| Formula | Symmetry | System | Theory | Remark | Result | experiment |
|---|---|---|---|---|---|---|
| trigonal HfPt<sub>2</sub>SeTe<sub>5</sub> | P3m1 | substitutional bismuth on the tellurium site (site 4 of 5), 1 out of 20 | r2SCAN+rVV10 | - | average DOS within approximately ±0.4 eV of the Fermi level 0.260 states/eV per atom | - |
| monoclinic TiSnS<sub>4</sub> | P2/m | - | LDA | doubtful: it includes the strain energy of another functional's geometry | heat of formation -0.90 eV atom⁻¹ | - |
| trigonal Pd<sub>3</sub>P<sub>2</sub>S<sub>8</sub> | P-3m1 | substitutional arsenic on the phosphorus site, 1 out of 4 | LDA | doubtful: it includes the strain energy of another functional's geometry | energy of substitution 1.31 eV | - |
| hexagonal HfNi<sub>2</sub>Sb | P6<sub>3</sub>/mmc | - | r2SCAN | - | heat of formation -0.56 eV atom⁻¹ | - |
| rhombohedral InGa<sub>3</sub>P<sub>4</sub> | R3m | neutral vacancy on the indium sublattice, supercell size: 32 atoms, reference: pure elements | PBEsol | - | ΔE<sub>f</sub> 3.25 eV | - |
| BaSrF<sub>2</sub>I<sub>2</sub> | - | 2D sheet | PBEsol | doubtful | average bond length from Ba to its 4 closest atoms 2.647 angstrom | - |
| Zr | - | slab cut parallel to the (11-20) plane, about 8 Å thick, with niobium in place of the outermost zirconium | WC | - | calculated energy gap 0.00 eV | - |
| Hf<sub>2</sub>Pt<sub>2</sub>SeS<sub>7</sub> | - | 2D sheet | PBEsol | - | average nearest-neighbor distance 2.449 angstrom; thickness between the outermost atoms 3.155 angstrom; a-axis lattice constant 3.589 angstrom; unit-cell edge length b 11.91 angstrom; average bond length from Se to its 3 closest atoms 2.476 angstrom; average bond length from S to its 3 closest atoms 2.476 angstrom | - |
| monoclinic Pb<sub>2</sub>SSe | P2/m | - | PBEsol | doubtful: the gap is so narrow that the bands may be crossed or inverted | calculated energy gap 0.14 eV | PbS0.5Se0.5 (alloy, Fm-3m): band gap = 0.33 eV (300 K) |
| (110)-oriented bcc Nb surface | - | t<sub>film</sub> = 6.9 Å | SCAN | - | electron work function 4.67 eV | work function = 4.33 eV ((110) face, photoelectric) |
| rock-salt ZnO | Fm-3m | - | HSE06@PBE | - | calculated E<sub>g</sub>^dir 3.438 eV | ZnO (P63mc): band gap = 3.4 eV |
| (10-11)-oriented rhombohedral GeSb<sub>2</sub>Se<sub>2</sub>Te<sub>2</sub> surface | R-3m | t<sub>film</sub> = 10.6 Å | r2SCAN | - | calculated energy gap 0.21 eV | - |